r2SCAN run on RuB2 (Pmmn) finished: volume = 9.0 Å³/atom [measured: volume 8.97 Å³/atom (diffraction)]
N12 run on AgScGa (P6₃/mmc) finished: volume = 17.9 Å³/atom
rev-vdW-DF2 run on 2H-WS₂ finished: volume = 18.1 Å³/atom [measured: volume 17.68 Å³/atom (diffraction)]
MS0 run on Heusler FeCo2Ge (Fm-3m), -0.8% uniaxial strain along [111] finished: volume = 11.5 Å³/atom